PET-MAD-S 1.6+D3(BJ) (machine-learned potential) gives ZrGe₂SiO₈ (Cmmm) a volume per atom of 9.7 Å³ per atom. PBE gives GeSiCSn (P3m1) a volume per atom of 19.1 Å³ per atom. LAK predicts that Ca₂HfZrO₆ (Fm-3m) (at a pressure of 3 GPa) has a volume per atom of 13.7 Å³ per atom. PET-OMat-S (machine-learned potential) gives CaCdZn₂O₄ (Amm2) a volume per atom of 15.5 Å³ per atom. PET-MAD-S 1.6 (machine-learned potential) gives ordered Zr₀.₅Ti₀.₅O₂ (P-4m2) a volume per atom of 10.6 Å³ per atom. PBEsol predicts that NaTiO₂ (R-3m) has a volume per atom of 13.0 Å³ per atom. Stillinger-Weber (force field) predicts that HgS (P63mc) has a volume per atom of 25.1 Å³ per atom. Measurements on HgS (F-43m) find a volume of 25.05 Å³/atom (diffraction). optB88-vdW predicts that In₅GaAs₆ (P-4m2) (at a pressure of 1.5 GPa) has a volume per atom of 28.2 Å³ per atom. PET-OMat-S (machine-learned potential) predicts that Co₃Au₃Sb₂ (P4mm) has a volume per atom of 16.9 Å³ per atom. PBEsol predicts that Cd₂HgS₃ (P3m1) ((0001) biaxial strain, ε = -1%) has a volume per atom of 24.7 Å³ per atom. PBE predicts that Ni₆BSi₂ (P-62m) ((10-10) biaxial strain, ε = +1.6%) has a volume per atom of 10.5 Å³ per atom. In experiments on unstrained Ni6BSi2 (P-62m), the volume is 10.38 Å³/atom (diffraction). PBEsol+D3(BJ) gives Cs₄Au₆S₅ (P31m) ((0001) biaxial strain, ε = +4.5%) (remark: doubtful: it relaxed to a cell whose proportions differ from the given one's by over 8%) a volume per atom of 27.6 Å³ per atom. Experiment gives unstrained Cs4Au6S5 (P31m) a volume of 32.04 Å³/atom (diffraction). LAK gives Ru₂AuGa (P4/mmm) a volume per atom of 15.4 Å³ per atom. PET-MAD-S 1.6 (machine-learned potential) gives Ba₃Zr₂SnO₉ (P4/mmm) (at a pressure of 4 GPa) a volume per atom of 14.3 Å³ per atom. PBE predicts that NbVO5 (Cm) has a volume per atom of 13.5 Å³ per atom. MACE-MPA-0 (machine-learned potential) predicts that ZrTiSiGe (Pm) (at a pressure of 12 GPa) has a volume per atom of 15.8 Å³ per atom. LDA gives NiAuIn (P3m1) a volume per atom of 15.4 Å³ per atom. PBEsol predicts that hafnium disilicide (P6/mmm) has a volume per atom of 16.0 Å³ per atom. In the lab, HfSi2 (Cmcm) shows a volume of 16.23 Å³/atom (diffraction). LDA gives InGa3Al2N6 (Cm) a volume per atom of 11.4 Å³ per atom. PET-OMat-S (machine-learned potential) gives lithium manganese phosphate (I-4) a volume per atom of 13.0 Å³ per atom. Experiment gives LiMnPO4 (Pnma) a volume of 10.81 Å³/atom (diffraction). MACE-MPA-0+D3(BJ) (machine-learned potential) gives CdZn2S2Se (P3m1) (-1.2% biaxial strain in the (0001) plane) a volume per atom of 21.9 Å³ per atom. PW91 gives hcp Mg (P63/mmc) (+1% biaxial strain in the (0001) plane) a volume per atom of 23.3 Å³ per atom. Measurements on unstrained Mg (P63/mmc) find a volume of 23.79 Å³/atom (diffraction). MEAM (force field) predicts that PtNi₅ (Cmmm) has a volume per atom of 11.6 Å³ per atom. SevenNet-0 (machine-learned potential) gives L12 TiCo₃ (Pm-3m) a volume per atom of 11.7 Å³ per atom. Measurements on it find a volume of 11.38 Å³/atom (diffraction). PET-OMat-S (machine-learned potential) predicts that Tl₂Ga₂SeTe₃ (Fmm2) ((100) biaxial strain, ε = +2%) has a volume per atom of 32.5 Å³ per atom. PBEsol predicts that Ga₃Al₃P₂N₄ (Cm) has a volume per atom of 13.4 Å³ per atom. PBE gives stumpflite (PtSb) a volume per atom of 21.4 Å³ per atom. Measurements on it find a volume of 20.20 Å³/atom (diffraction). PBEsol predicts that α-gallium(III) oxide has a volume per atom of 9.7 Å³ per atom. In the lab, Ga2O3 (C2/m) shows a volume of 10.44 Å³/atom (273 K, diffraction). PBEsol gives CaCH₂O₃Cl (C2/m) ((001) biaxial strain, ε = -0.5%) a volume per atom of 11.5 Å³ per atom. In the lab, unstrained CaCH2O3Cl (C2/m) shows a volume of 11.88 Å³/atom (diffraction). PET-OMAD-S (machine-learned potential) gives VTiCN (P4/mmm) (ε_[001] = +1%, uniaxial) a volume per atom of 9.2 Å³ per atom. PBE predicts that hcp Nb (P63/mmc) has a volume per atom of 18.6 Å³ per atom. Measurements on Nb (Im-3m) find a volume of 18.56 Å³/atom (diffraction). PBE gives Ca₂In₂O₅ (Ima2) ((001) biaxial strain, ε = +1%) a volume per atom of 14.8 Å³ per atom.